Au6PdCd in #139, under an applied pressure of 4 GPa
functional: MS-B86bl
volume: 16.6 Å³ per atom

Rb2NaAgTiS4 in C222
functional: DFT-LDA
volume: 25.8 Å³ per atom

MgZrN2 in R-3m
functional: r2SCAN meta-GGA
volume: 11.5 Å³ per atom

ordered Mg0.4Zn0.6O in #119, (001) biaxial strain, ε = -1%
functional: r2SCAN meta-GGA
volume: 11.8 Å³ per atom

ordered Sn0.375Ge0.25Si0.375 in #156, under an applied pressure of 2 GPa
functional: HSE06 hybrid DFT
volume: 25.2 Å³ per atom

VNa3S2Se2 in #35
functional: vdW-DF2
volume: 41.9 Å³ per atom

Al3Zr4 in #191
functional: GGA-PBEsol
volume: 19.2 Å³ per atom

BaHN in #107
functional: SevenNet-l3i5 (machine-learned potential)
volume: 18.5 Å³ per atom

Ba3Sb2O8 in #166, (0001) biaxial strain, ε = -1.2%
functional: r2SCAN meta-GGA
volume: 17.3 Å³ per atom

W2CSi in #44
functional: HSE03
volume: 12.6 Å³ per atom

Ir6Co2Fe in #162
functional: optB86b-vdW
remark: not the ground state
volume: 13.4 Å³ per atom

AgAlS2 in R-3m
functional: GGA-PBEsol
volume: 19.3 Å³ per atom
experiment: AgAlS2 (P3m1): volume 18.14 Å³/atom (diffraction)